Calculated properties

Formula  Symmetry  Case  Theory  Remark  Result  measured
1T-MoTe2  P-3m1  -  rVV10  -  calculated density 7.306 g/cm^3; mean nearest-neighbour (NN) spacing 2.780 Å; unit-cell parameter a 3.581 Å; c-axis lattice parameter 7.184 Å; mean distance d_avg of the 6 nearest atoms from the Mo site 2.780 Å  MoTe2 (hexagonal, P63/mmc): density 7.7 g/cm³ (298 K)
Ti4CuAg  P4/mmm  -  DFT-PBEsol  -  phonon-limited basal-plane resistivity at 300 K 39.01 μΩ-cm; phonon-induced electrical resistivity in the c direction at 300 K 34.59 μΩ-cm; dimensionless electron–phonon coupling λel-ph 0.339; electronic MFP λe (T = 300 K) 5.168 nm  -
α-GaAgO2  -  ε_biax = -3% in the (0001) plane  DFT-PBEsol  -  average volume per atom 11.4 Å^3/atom  unstrained GaAgO2 (Pna21): volume 13.59 Å³/atom (293 K, diffraction)
Al3PtTa2  R-3m, No. 166  -  DFT-r2SCAN  -  phonon-limited basal-plane resistivity at 300 K 20.33 μΩ-cm; phonon-induced electrical resistivity in the c direction at 300 K 15.70 μΩ-cm; dimensionless electron–phonon coupling λel-ph 0.249; electronic MFP λe (T = 300 K) 9.135 nm  -
SnIn2AgAu2  P-4m2, No. 115  ε_biax = -1.5% in the (001) plane  HSE12s  -  near-Fermi-level density of states (DOS, window half-width ≈ 0.2 eV) 0.280 states/eV per atom; average of the two in-plane principal stresses (tension taken as positive) -1.026 GPa  -
GaPSiS  P3m1  -  rev-vdW-DF2  -  lowest zone-centre optic mode frequency (negative when imaginary) 86.45 cm-1  -
low cristobalite (SiO2)  -  ε_biax = +2% in the (110) plane  DFT-r2SCAN  without LO-TO splitting  highest Γ-point phonon frequency 1210 cm-1  unstrained SiO2 (P41212): highest zone-centre phonon 1196 cm⁻¹ (powder, infrared spectroscopy)
AgPdRhTi  Pmmm, No. 47  -  DFT-HSE06  -  near-Fermi-level density of states (DOS, window half-width ≈ 0.2 eV) 0.179 states/eV per atom; average band velocity magnitude at EF 4.375 10⁵ m/s; Voigt–Reuss–Hill shear modulus 87.66 GPa; E_VRH 227.6 GPa; ν_VRH 0.298; longitudinal sound velocity vl (polycrystalline) 5.479 km/s  -
BiPbO2Br  I4mm, No. 107  -  PET-OMAD-S (machine-learned potential)  -  mean κ_lat (T = 300 K) 3.544 W/(m·K); κL perpendicular to c at 300 K 4.996 W/(m·K); phonon thermal conductivity along the c-axis at 300 K 0.638 W/(m·K); Tr(κL)/3 at 300 K with zero isotopic mass variance 3.554 W/(m·K)  -
Ag3AuSc4  P4/mmm, No. 123  -  r2SCAN+SOC  -  average volume per atom 19.7 Å^3/atom  -
RbScTe2  R-3m  -  DFT-PBEsol  -  K0 33 GPa  -
Pb5Se3Te2  Immm, No. 71  -  DFT-r2SCAN  -  average volume per atom 31.6 Å^3/atom  -
yuanjiangite (SnAu)  -  -  DFT (LDA)  -  near-Fermi-level density of states (DOS, window half-width ≈ 0.2 eV) 0.324 states/eV per atom; average band velocity magnitude at EF 11.60 10⁵ m/s  -
CdPt2YCa  C2, No. 5  -  DFT-HSE06  -  near-Fermi-level density of states (DOS, window half-width ≈ 0.4 eV) 0.371 states/eV per atom; Ca2Pt2Cd–Y2Pt2Cd mixing energy (Immm endmembers as reference) 2.632 meV per atom  -
GaIr2Hf  I4/mmm, No. 139  -  DFT (LDA)  -  formation energy from the elements -0.80 eV atom⁻¹  -
Au4Si  I-42m, No. 121  -  SG4  -  average volume per atom 17.4 Å^3/atom  -
ZrGeO4  I41/amd, No. 141  -  optPBE-vdW  -  C33 397.9 GPa; C44 82.55 GPa; ν_VRH 0.313; longitudinal sound velocity vl (polycrystalline) 7.583 km/s; transverse wave speed cT in a polycrystalline solid 3.959 km/s; Debye temperature ΘD from the average sound velocity 573.8 K  -
Li4GaBr5  I4/m  -  DFT-HSE06  -  theoretical minimum direct band gap 3.422 eV  -
TiHf2N  P63/mmc, No. 194  -  DFT (LDA)  -  near-Fermi-level density of states (DOS, window half-width ≈ 0.2 eV) 0.902 states/eV per atom  -
Sr2GeO4  I4/mmm, No. 139  -  PET-MAD-S 1.6 (machine-learned potential)  -  mean κ_lat (T = 300 K) 9.331 W/(m·K); κL perpendicular to c at 300 K 10.19 W/(m·K); phonon thermal conductivity along the c-axis at 300 K 7.612 W/(m·K); Tr(κL)/3 at 300 K with zero isotopic mass variance 9.391 W/(m·K)  -
NiRhCo8  P4/m  -  HSE03  -  magnetization M 1.76 μ_B/atom  -
Al2InZnSr  Imm2, No. 44  using the SrZnInGa2 cell parameters  WC  -  near-Fermi-level density of states (DOS, window half-width ≈ 0.2 eV) 0.281 states/eV per atom  -
Pb2O3  P21/c  at 16 GPa  DFT-r2SCAN  -  lowest zone-centre optic mode frequency (negative when imaginary) 49.35 cm-1; ε∞ (isotropic average) 6.868; static refractive index n(0) averaged over directions 2.621  -
ScPt2Ag  P4/mmm  on the lattice of ScPt2Zn  PBEsol+SOC  -  theoretical band gap Eg 0.00 eV  -
RbTaF6  Fm-3m  +2% uniaxial strain along [111]  G0W0+BSE  -  binding energy of the lowest Q = 0 exciton 4.923 eV; photon energy of the first optically allowed exciton resonance 7.186 eV; n(589 nm) with excitonic effects 1.324  -
GaZnTiAl  Pmmm, No. 47  -  vdW-DF-cx  -  near-Fermi-level density of states (DOS, window half-width ≈ 0.2 eV) 0.290 states/eV per atom; average band velocity magnitude at EF 6.521 10⁵ m/s  -
Ni2RhSc  P4/mmm, No. 123  -  PBEsol+SOC  -  near-Fermi-level density of states (DOS, window half-width ≈ 0.4 eV) 1.120 states/eV per atom; maximum local spin moment 0.328 Bohr magnetons; maximum on-site orbital magnetic moment (absolute value) 0.022 Bohr magnetons  -
CdMgSeS  P1, No. 1  -  WC  doubtful  directionally averaged hole effective mass (harmonic mean) 0.496 m_0  -
C5As4  R3c, No. 161  -  PBEsol+D3(BJ)  -  directionally averaged hole effective mass (harmonic mean) 1.063 m_0  -
AlRh3  I4/mmm, No. 139  -  DFT-PBEsol  -  intrinsic resistivity at 300 K 36.3 μΩ-cm  -
Al3AsSb2  P63mc, No. 186  -  HISS  -  average volume per atom 26.8 Å^3/atom  -
GaAgSe2  R-3m, No. 166  using the AgInSe2 cell parameters  rMS-RPBEl  -  theoretical band gap Eg 0.00 eV  unstrained GaAgSe2 (I-42d): band gap 1.7 eV (optical absorption edge)